{"compound": "BAl5P6", "space_group": "Cm", "method": "GGA-PBE", "volume per atom [Å3/atom]": 19}
{"compound": "Pb4SSeTe2", "space_group": "Pmm2", "system": "biaxial ε∥ = -0.8%, (010) plane", "method": "GGA-PBE", "volume per atom [Å3/atom]": 31}
{"compound": "Pb3Zr2SnO9", "space_group": "Pm", "method": "MACE-MPA-0 (machine-learned potential)", "volume per atom [Å3/atom]": 15}
{"compound": "BaSrMn2O6", "space_group": "P-6m2", "system": "AFM stacking of FM (0001) layers", "method": "GGA-PBE", "volume per atom [Å3/atom]": 14}
{"compound": "Al2GaP3", "space_group": "Cc", "method": "GGA-PBEsol", "volume per atom [Å3/atom]": 20}
{"compound": "ordered In0.25Ga0.75N", "space_group": "P3m1", "method": "GGA-PBE", "volume per atom [Å3/atom]": 13}
{"compound": "Bi2ScAlO6", "space_group": "P4/mmm", "system": "under 4 GPa pressure", "method": "PET-OMAD-S (machine-learned potential)", "volume per atom [Å3/atom]": 12}
{"compound": "NbW2Ge3Si3", "space_group": "I4mm", "method": "GGA-PBEsol", "volume per atom [Å3/atom]": 14}
{"compound": "Au2Ag2SnSb", "space_group": "Pmm2", "method": "r²SCAN", "volume per atom [Å3/atom]": 23}
{"compound": "CaErMn2O5", "space_group": "Pmc21", "method": "PBE+U", "volume per atom [Å3/atom]": 13}
{"compound": "Mo3Pt", "space_group": "Pm-3m", "experiment": "Mo3Pt (Pm-3n): volume 15.50 Å³/atom (diffraction)", "method": "GGA-PBE", "volume per atom [Å3/atom]": 16}
{"compound": "Sb", "space_group": "Cmce", "experiment": "Sb (R-3m): volume 30.20 Å³/atom (diffraction)", "method": "PBE+D3(BJ)", "volume per atom [Å3/atom]": 30}
{"compound": "ordered Sn0.25Si0.75C", "space_group": "P3m1", "system": "biaxial ε∥ = +3%, (0001) plane", "method": "GFN1-xTB (tight binding)", "volume per atom [Å3/atom]": 12}
{"compound": "ordered Ge1.5Si1.5N4", "space_group": "C2", "method": "r²SCAN", "volume per atom [Å3/atom]": 10}
{"compound": "RuCo2NiSi8", "space_group": "R3m", "method": "MACE-MPA-0 (machine-learned potential)", "volume per atom [Å3/atom]": 14}
{"compound": "GaB2N2P", "space_group": "P3m1", "system": "under 10 GPa pressure", "method": "GGA-PBEsol", "volume per atom [Å3/atom]": 9}
{"compound": "In2GaAlN4", "space_group": "P3m1", "method": "GFN1-xTB (tight binding)", "volume per atom [Å3/atom]": 15}
{"compound": "Sn4S2SeTe", "space_group": "Pm", "method": "optB86b-vdW", "volume per atom [Å3/atom]": 27}
{"compound": "ordered Ga0.5Al0.5Bi", "space_group": "P3m1", "method": "r2SCAN+SOC", "volume per atom [Å3/atom]": 32}
{"compound": "HfTiNb2N4", "space_group": "P2/m", "system": "biaxial ε∥ = -0.75%, (001) plane", "method": "GGA-PBEsol", "volume per atom [Å3/atom]": 10}
{"compound": "ordered GaP0.2As0.8", "space_group": "R3m", "method": "r²SCAN", "volume per atom [Å3/atom]": 22}
{"compound": "SiPb", "space_group": "P6_3/mmc", "method": "PET-OMAD-S (machine-learned potential)", "volume per atom [Å3/atom]": 25}
{"compound": "RbSr2AsI2", "space_group": "P-6m2", "method": "rSCAN", "volume per atom [Å3/atom]": 40}
{"compound": "SrSnS3", "space_group": "Amm2", "system": "under 1.5 GPa pressure", "method": "PET-OMat-S (machine-learned potential)", "volume per atom [Å3/atom]": 25}